hybrid DFT (HSE06) run on Si2CN4 in Aea2 finished: calculated bandgap energy = 5.77 eV
HSEsol run on BaAuAgSnGe in C2 finished: calculated bandgap energy = 0.00 eV
HSE06+D3(BJ) run on 1T-niobium ditelluride, under 1 GPa finished: calculated bandgap energy = 0.00 eV; vs expt.: NbTe2 (C2/m) at ambient pressure: band gap = 0 eV (a metal, no gap)
DD-RSH-CAM run on Ti2Pt2GeSi in R3m finished: calculated bandgap energy = 1.42 eV
optB88-vdW run on CdZn2O3 in P3m1 (remark: doubtful: the gap is so narrow that the bands may be crossed or inverted) finished: calculated bandgap energy = 0.07 eV
HISS run on Co4NiPtGa6 in I4/mmm finished: calculated bandgap energy = 0.00 eV
M08-SO run on TiSi3C4 in Amm2, +2% biaxial strain in the (001) plane finished: calculated bandgap energy = 4.86 eV
DFT (PBEsol) run on c-zirconium(IV) nitride in I-43d, (110)-plane biaxial strain: +1% finished: calculated bandgap energy = 0.67 eV; vs expt.: unstrained Zr3N4 (cubic (c-Zr3N4), I-43d): band gap = 1.6 eV
DD-r2SCANH+SOC run on Cs2PdH4 in P42/mnm finished: calculated bandgap energy = 5.83 eV
DSH run on GaSiO3 in P-31m, +0.75% shear strain between [0001] and [11-20] finished: calculated bandgap energy = 7.00 eV
hybrid DFT (HSE06) run on Cu2Zn3 in P-3m1, on the lattice of Cu2Al3 finished: calculated bandgap energy = 0.00 eV
DFT (r2SCAN) run on TaCu in Cmcm finished: calculated bandgap energy = 0.00 eV
hybrid DFT (HSE06) run on Mg2CdZnO4 in Amm2 finished: calculated bandgap energy = 2.85 eV
DFT (PBEsol) run on cubic magnesium hexafluorozirconate finished: calculated bandgap energy = 6.94 eV
HISS run on InAl3P4 in Amm2, fixed InAl3As4 cell finished: calculated bandgap energy = 2.54 eV
B3LYP run on In3GaAlN5 in R3m, (10-10)-plane biaxial strain: -1.5% finished: calculated bandgap energy = 1.64 eV
HSE12 run on TiAsH in F-43m (remark: doubtful) finished: calculated bandgap energy = 0.23 eV
DD-r2SCANH run on strontium orthosilicate in P21/m finished: calculated bandgap energy = 8.15 eV
evGW@r2SCAN run on cadmium zirconate in Pnma finished: calculated bandgap energy = 4.21 eV
hybrid DFT (HSE06) run on LiMg3Ge8 in R-3m finished: calculated bandgap energy = 0.00 eV
hybrid DFT (HSE06) run on Hf3ZrTi2Au3Cu3 in Cmm2, [001] axis strained uniaxially by +1.2% finished: calculated bandgap energy = 0.00 eV
DD-PBE0+SOC run on In3AsO4 in P63 finished: calculated bandgap energy = 1.44 eV
DFT (r2SCAN) run on SrAl in Cmcm finished: calculated bandgap energy = 0.00 eV
DFT (r2SCAN) run on Zr2CAs in R3m, on the lattice of Ti2CAs finished: calculated bandgap energy = 0.00 eV